- As2 In3 P1 [Imm2, No. 44], (1 0 0) facet, 6.4 Å thick film: WC calculated smallest direct gap 0.981 eV [measured: bulk As2 In3 P1 (alloy, F-43m): band gap = 0.7 eV (0 K, transmission edge and photoluminescence)]
- Ge3 N4 O3 Y2 [P$\bar{4}$2$_{1}$m, No. 113], (1 0 0) facet, 3.9 Å thick film: r2SCAN+D3(BJ) calculated smallest direct gap 2.178 eV